Calculated properties

1. OsBeSi [I4mm]: r²SCAN me* 0.52 mₑ
2. YbCs2Cl4 [I4/mmm], 3 GPa: HSE calculated smallest valence-to-conduction band gap at the same k-point 2.985 eV
3. MoTiSi [P4/nmm]: HSE density of states within about 0.2 eV of the Fermi energy 0.504 states/eV per atom
4. ordered In0.625Al0.375P [Cm]: r²SCAN calculated smallest valence-to-conduction band gap at the same k-point 1.821 eV
5. Cr2PbO6 [P-31m]: GGA-PBEsol polycrystalline transverse sound velocity 2.731 km/s, Debye temperature ΘD from the average sound velocity 395.4 K
6. Ta3VRh4 [I4/mmm]: DFT-LDA calculated E_gap 0.00 eV
7. RuBe2 [P6_3/mmc]: PET-OMAD-S (machine-learned potential) average volume per atom 9.4 A^3/atom
8. LaHfIr2 [P4/mmm]: GGA-PBEsol Debye temperature ΘD from the average sound velocity 213.5 K
9. Sn2ZrS2Se4 [C2/m], 1 GPa: r2SCAN+rVV10+SOC average volume per atom 24.4 A^3/atom
10. Hf2S [P6_3/mmc]: GW (G0W0 from PBEsol) calculated E_gap 0.00 eV
11. KAgF6 [R-3m]: DFT-LDA elastic stiffness constant C13 14.88 GPa, elastic stiffness constant C33 66.51 GPa, elastic stiffness constant C44 6.29 GPa, ν (Hill average) 0.340, polycrystalline longitudinal sound velocity 3.416 km/s, polycrystalline transverse sound velocity 1.683 km/s
12. TaHfCS [P-6m2]: r2SCAN+SOC calculated E_gap 0.00 eV
13. ordered Ge0.3Si0.7 [R3m]: HSE calculated smallest valence-to-conduction band gap at the same k-point 1.847 eV
14. ZrSrF6 [P312]: GGA-PBEsol Voigt–Reuss–Hill shear modulus 12.27 GPa, VRH-averaged elastic modulus E 30.26 GPa, elastic stiffness constant C11 22.96 GPa, elastic stiffness constant C12 11.54 GPa, elastic stiffness constant C13 17.16 GPa
15. Al2CuAsS2 [I-4m2]: GGA-PBEsol average volume per atom 19.6 A^3/atom
16. CdSr2PSb [Cmc2_1]: GGA-PBEsol hole effective mass (harmonic mean over directions) 0.304 mₑ, Voigt–Reuss–Hill shear modulus 25.44 GPa, VRH-averaged elastic modulus E 63.58 GPa, ν (Hill average) 0.250, polycrystalline longitudinal sound velocity 3.904 km/s
17. GaIrBe4 [F-43m]: r²SCAN (remark: doubtful) me* 0.43 mₑ
18. ordered Mg0.4Cd0.6Se0.2Te0.8 [R3m], (10-10) biaxial strain, ε = +0.8%: PET-MAD-S 1.6 (machine-learned potential) softest optical mode frequency at q = 0 (negative if unstable) 21.46 cm⁻¹
19. Cr3N2 [R-3m], on the lattice of Mo3N2: SevenNet-0 (machine-learned potential) (remark: without LO-TO splitting) highest-frequency Γ mode without LO–TO splitting 517 cm⁻¹
20. NbMoPd [P4/nmm], -1% biaxial strain in the (001) plane: r²SCAN average volume per atom 16.0 A^3/atom
21. AgAuNiSr [R3m]: SCAN calculated E_gap 0.00 eV
22. A15 GaV3, shear strain of +1.8% between the [110] and [001] directions: r²SCAN density of states within about 0.2 eV of the Fermi energy 1.683 states/eV per atom, energy relative to the unstrained structure 0.274 meV atom⁻¹, shear stress 0.325 GPa
23. InAl3PAs3 [P3m1]: r²SCAN E_form -0.55 eV/atom
24. Tl3LiFr2Cl6 [Amm2]: GGA-PBEsol softest optical mode frequency at q = 0 (negative if unstable) -193.3 cm⁻¹, one-third of the trace of the high-frequency dielectric tensor 3.316, orientationally averaged refractive index in the long-wavelength limit 1.821
25. Rb2TeO3 [P321], +0.75% biaxial strain in the (0001) plane: r2SCAN+SOC average volume per atom 23.2 A^3/atom [measured: unstrained Rb2TeO3 (C2/m): volume = 22.73 Å³/atom (diffraction)]
26. CeTeCl [P4/nmm]: r²SCAN total magnetic moment per atom 0.33 μB per atom
27. Li2HF [C2/m]: DFT-LDA polycrystalline longitudinal sound velocity 8.387 km/s, polycrystalline transverse sound velocity 5.298 km/s, Debye temperature ΘD from the average sound velocity 876.1 K
28. NaCl-type MgSe, shear strain of +3.6% between the [110] and [001] directions: GW (G0W0 from PBE) calculated E_gap 2.76 eV [measured: unstrained MgSe (zinc blende, F-43m): band gap = 4.05 eV (300 K)]
29. ordered Cd0.5Hg0.5Be2S3 [P3m1]: HSE calculated smallest valence-to-conduction band gap at the same k-point 1.512 eV
30. ZnFeTi4 [P4/mmm]: MS-PBEl average volume per atom 15.2 A^3/atom
31. GaKS3 [Cmc2_1]: DFT-LDA E_form -0.53 eV/atom
32. InCs3P2 [Ibam]: r2SCAN+D4+SOC (remark: doubtful) hole effective mass (harmonic mean over directions) 1.474 mₑ